Task: estimate the r2SCAN+rVV10 result for Rb2IrBr4F2 (#139).
Answer: average volume per atom 27.7 Å^3/atom

Task: estimate the r2SCAN meta-GGA result for Ti6NiAl2 (#189).
Answer: color coordinate L* 78, a* coordinate in CIELAB color space 1, yellowness (b*) 2 and CIELAB chroma 2

Q: What does r2SCAN meta-GGA give for CaThGa3 (Cmcm)?
A: The Ca-3d N(E_F) per eV per Ca atom is 0.35, the Th-6d N(E_F) per eV per Th atom is 0.77, the Th-5f N(E_F) per eV per Th atom is 0.17, the Ga-4s N(E_F) per eV per Ga atom is 0.008 and the Ga-4p N(E_F) per eV per Ga atom is 0.22.

Task: estimate the r2SCAN+U result for LiCrSi2O6 (C2/c).
Answer: magnetic moment per atom 0.00 μB per atom

Task: estimate the r2SCAN+U result for CoGa2GeO6 (C2/c).
Answer: effective electron mass at 23° to the [10−1] direction 0.28 m₀, effective electron mass at 9° to the [101] direction 0.30 m₀ and electron effective mass along the b axis 0.31 m₀

Task: estimate the r2SCAN meta-GGA result for Sr11Ru4O24 (#88).
Answer: n(Ru 4d) per atom summed over filled states 5.3, VBM-referenced center of mass of the occupied Ru 4d partial DOS -5.19 eV, n(O 2p) per atom summed over filled states 5.0 and VBM-referenced center of mass of the occupied O 2p partial DOS -2.41 eV

Task: estimate the HSE06 hybrid DFT result for Sn3O4 (P42/mbc).
Answer: calculated minimum direct energy gap 2.43 eV, calculated E_g^SOC 2.34 eV and calculated SOC-corrected minimum direct gap 2.42 eV
Measurements on Sn3O4 (phase not stated) find an optical gap of 2.73 eV (microwave-hydrothermal flower-like microspheres).

Q: What does r2SCAN meta-GGA give for RuPtAs6 (#12)?
A: The ⟨q_Bader⟩(Ru) is 0.02 e, the ⟨q_Bader⟩(Pt) is -0.36 e and the ⟨q_Bader⟩(As) is 0.06 e.

Q: What does r2SCAN+rVV10 give for C5H11NO (P21/c)?
A: The V_zz(O) is -13.5 ×10²¹ V/m², the (V_xx − V_yy)/V_zz at the O site is 0.52, the O NQCC (absolute value) is 8.38 MHz, the position of the highest-frequency peak in the oxygen NQR spectrum is 2.40 MHz, the V_zz(N) is -5.85 ×10²¹ V/m² and the (V_xx − V_yy)/V_zz at the N site is 0.35.

Task: estimate the r2SCAN meta-GGA result for HfNb2Pd (P4mm).
Answer: Hf-5d N(E_F) per eV per Hf atom 0.66, Nb-4d N(E_F) per eV per Nb atom 0.86 and Pd-4d N(E_F) per eV per Pd atom 0.27

Q: What does r2SCAN meta-GGA give for MgRhPt (#74)?
A: The V_zz(Mg) is -0.14 ×10²¹ V/m², the (V_xx − V_yy)/V_zz at the Mg site is 0.09, the Mg NQCC (absolute value) is 0.665 MHz, the position of the highest-frequency peak in the magnesium NQR spectrum is 0.199 MHz, the V_zz(Rh) is -3.79 ×10²¹ V/m² and the (V_xx − V_yy)/V_zz at the Rh site is 0.70.

Task: estimate the r2SCAN meta-GGA result for Sr2RhPt3Si4 (#115).
Answer: average volume per atom 18.0 Å^3/atom

Task: estimate the r2SCAN+U+rVV10 result for CrI2Br (#12).
Answer: magnetic moment per atom 0.75 μB per atom

Q: What does r2SCAN+U give for Ca2FeGaO5 (#62)?
A: The magnetic moment per atom is 0.00 μB per atom.

Q: What does r2SCAN+rVV10 give for C22H24O16Sm2 (#2)?
A: The G is 12.2 GPa, the Young's modulus (Y) is 32.3 GPa, the Poisson's ratio is 0.32, the mass per unit volume is 2.26 g/cm3, the bulk modulus B is 28.1 GPa and the universal anisotropy index A^U is 5.3.

Q: What does r2SCAN meta-GGA give for Sc5RhIn4 (#123)?
A: The minimum scandium–rhodium bond distance d_min is 2.78 Å and the minimum scandium–indium bond distance d_min is 3.13 Å.

Task: estimate the r2SCAN meta-GGA result for TiTa4Nb (P-3m1).
Answer: average volume per atom 17.9 Å^3/atom

Task: estimate the r2SCAN meta-GGA result for LiPdAlF6 (#163).
Answer: density of states effective mass for electrons 47 m₀, conduction-band effective DOS at 300 K 8e+21 per cm³, ΔE to next CB (same spin) 0.00 eV, DOS effective mass m*_DOS (holes) 48 m₀, 300 K effective density of valence-band states N_V 8.4e+21 per cm³ and ΔE to next VB (same spin) 0.00 eV

Q: What does r2SCAN+rVV10 give for BiAlSeCl4 (#82)?
A: The V_zz(Bi) is -25.7 ×10²¹ V/m², the (V_xx − V_yy)/V_zz at the Bi site is 0.23, the Bi NQCC (absolute value) is 262 MHz, the position of the highest-frequency peak in the bismuth NQR spectrum is 43.5 MHz, the V_zz(Al) is -1.13 ×10²¹ V/m² and the (V_xx − V_yy)/V_zz at the Al site is 0.87.

Q: What does r2SCAN meta-GGA give for Mn4Zn2CN (P-3m1)?
A: The largest local spin moment inside an integration sphere is 3.05 Bohr magnetons.

Task: estimate the r2SCAN+rVV10 result for InVTe2O8 (#14).
Answer: electron effective mass 3.20 m₀

Task: estimate the r2SCAN meta-GGA result for Ca2MnWN4 (Pmn21).
Answer: rate of change of the band gap with pressure -9.7 meV/GPa, calculated dE_g/d ln V 0.97 eV, calculated volume deformation potential of the minimum direct band gap 0.52 eV, relative change in magnetic moment per unit volumetric strain, (dM/M)/(dV/V) 0.20 and bulk modulus B 99.4 GPa

Task: estimate the r2SCAN meta-GGA result for double perovskite Ba2LuIrO6.
Answer: single-crystal elastic constant C11 308 GPa, single-crystal elastic constant C12 83.5 GPa and single-crystal elastic constant C44 70.9 GPa

Task: estimate the r2SCAN meta-GGA result for ScPt2Ga (#63).
Answer: ρλ figure of merit along the worst transport axis 25.2 ×10⁻¹⁶ Ω m²

Q: What does r2SCAN meta-GGA give for Sr2Ag3Au2 (#12)?
A: The average Bader volume of Sr is 19.2 Å3, the average Bader volume of Ag is 23.7 Å3 and the average Bader volume of Au is 28.5 Å3.

Task: estimate the r2SCAN meta-GGA result for Pd4Ag (Immm).
Answer: calculated energy gap 0.00 eV

Q: What does r2SCAN meta-GGA give for Sc6SbAs5 (#12)?
A: The barycentre of the filled part of the As 4s band referenced to the Fermi energy is -10.75 eV, the n(As 4p) per atom summed over filled states is 4.1 and the barycentre of the filled part of the As 4p band referenced to the Fermi energy is -2.68 eV.

Task: estimate the r2SCAN meta-GGA result for Mg2Pd6BAs (#2).
Answer: V_zz(Mg) -1.31 ×10²¹ V/m², (V_xx − V_yy)/V_zz at the Mg site 0.44, Mg NQCC (absolute value) 6.32 MHz, position of the highest-frequency peak in the magnesium NQR spectrum 1.83 MHz, V_zz(B) 0.16 ×10²¹ V/m² and (V_xx − V_yy)/V_zz at the B site 0.83

Q: What does r2SCAN meta-GGA give for TiMnCu4Zn2 (P4/mmm)?
A: The single-crystal elastic constant C11 is 247 GPa, the single-crystal elastic constant C12 is 36.4 GPa, the single-crystal elastic constant C13 is 114 GPa, the single-crystal elastic constant C33 is 169 GPa, the single-crystal elastic constant C44 is 96.1 GPa and the single-crystal elastic constant C66 is 11.2 GPa.

Task: estimate the HSE06 hybrid DFT result for ordered Hg0.5Cd0.5I2 (#115).
Answer: calculated energy gap 2.48 eV

Task: estimate the r2SCAN+U+rVV10 result for C10H32CoN6O16S2 (#2).
Answer: conduction-band effective mass 20° off the ac-plane normal 3.1 m₀ and electron effective mass m_e* at 19° from a 21 m₀

Q: What does r2SCAN meta-GGA give for NaGdF4 (#141)?
A: The E_form is -3.93 eV/atom.
Measurements on NaGdF4 (alloy, P-6) find a formation enthalpy of -2306 kJ/mol (298 K, oxide melt solution calorimetry).